Simulation summary

When holes in HgBeTe2 [Cm] is calculated with HSE06+SOC, the Seebeck coefficient (1e+18 cm⁻³ doping, 300 K) is 348 μV K⁻¹, the Seebeck coefficient (1e+19 cm⁻³ doping, 300 K) is 170 μV K⁻¹, the Seebeck coefficient (1e+20 cm⁻³ doping, 300 K) is 66 μV K⁻¹ and the Seebeck coefficient (1e+21 cm⁻³ doping, 300 K) is 29 μV K⁻¹.

We ran r2SCAN+SOC on p-type transport in N2STe2Y4 [C2/m] (remark: The undoped crystal's own electrons and holes change the coefficient by 10 μV/K or more up to 10¹⁸ per cm³ at 900 K, and the second set's often at heavier doping and lower temperature too. Those values hang on the gap, and on giving electrons and holes the same relaxation time. r2SCAN usually makes a gap too narrow. HSE06 gives these bands a gap of 1.51 eV) and found that its Seebeck coefficient (1e+18 cm⁻³ doping, 300 K) is 478 μV K⁻¹, its Seebeck coefficient (1e+19 cm⁻³ doping, 300 K) is 285 μV K⁻¹, its Seebeck coefficient (1e+20 cm⁻³ doping, 300 K) is 116 μV K⁻¹ and its Seebeck coefficient (1e+21 cm⁻³ doping, 300 K) is 40 μV K⁻¹.

We ran r2SCAN on orthorhombic BiBO (remark: signs depend on the cell's orientation) and found that its second-order nonlinear coefficient d31 is 2.51 pm/V, its second-order nonlinear coefficient d32 is 1.91 pm/V and its second-order nonlinear coefficient d33 is -1.02 pm/V.

We ran r2SCAN+U on AlCrMgO4 spinel [Imma] and found that its rms displacement of Mg along the a axis at 298 K is 0.065 angstrom, its √⟨u_b²⟩ of Mg at 298 K is 0.067 angstrom, its u_rms of Mg along c at 298 K is 0.064 angstrom, its rms displacement of Al along the a axis at 298 K is 0.057 angstrom, its √⟨u_b²⟩ of Al at 298 K is 0.062 angstrom and its u_rms of Al along c at 298 K is 0.058 angstrom.

When Sr2CoWO6 [C2/m] is calculated with r2SCAN+U (remark: has imaginary modes; without LO-TO splitting), the highest-frequency Γ mode without LO–TO splitting is 842 1/cm. In the lab, Sr2CoWO6 (I4/m) shows a highest zone-centre phonon of 850 cm⁻¹ (powder, 295 K, unpolarised Raman scattering).

We ran r2SCAN+rVV10 on KS2Tb [R-3m] (for T = 300 K) and found that its lattice thermal conductivity along the a axis is 6.2 W/mK, its b-axis lattice thermal conductivity is 6.2 W/mK and its lattice part of the thermal conductivity along c is 3.0 W/mK.

When AuBiOS [C2/m] is calculated with HSE06+SOC, the S (undoped, third-best conducting axis, 300 K) is -95 μV K⁻¹, the S (undoped, third-best conducting axis, 600 K) is -102 μV K⁻¹ and the S (undoped, third-best conducting axis, 900 K) is -99 μV K⁻¹.

When Cr5InSe8 [Cm] is calculated with r2SCAN (remark: has imaginary modes), the most negative vibrational frequency of the lattice is -24 1/cm.